DFT results

Within PBEsol, rock-salt LiI is found to have a volume per atom of 26 Å3/atom. Measurements on LiI (Fm-3m) find a volume of 27.00 Å³/atom (diffraction).
Within PBEsol, SrScSn2Si2 (Amm2, #38) is found to have a ρ_calc of 5.189 g cm⁻³, a mean nearest-neighbour (NN) spacing of 2.886 angstrom, a lattice parameter along the a axis of 6.292 angstrom, a cell parameter along the b axis of 4.245 angstrom, a cell parameter along the c axis of 10.21 angstrom and a mean Sc-site bond distance (CN = 7) of 3.120 angstrom.
hexagonal close-packed Ru (at 8 GPa) was studied in PBEsol (remark: without LO-TO splitting), where its highest Γ-point phonon frequency equals 283 cm-1.
Within PBE+D3(BJ), ordered NbSTe0.5Se0.5 (R3m, #160) (+1.5% biaxial strain in the (0001) plane) is found to have a lattice parameter along the a axis of 3.474 angstrom, a cell parameter along the c axis of 73.43 angstrom, a ρ_calc of 5.926 g cm⁻³, a mean nearest-neighbour (NN) spacing of 2.550 angstrom, a smallest first-neighbour distance of selenium of 2.628 angstrom and a longest Se bond length in the first coordination shell of 2.630 angstrom.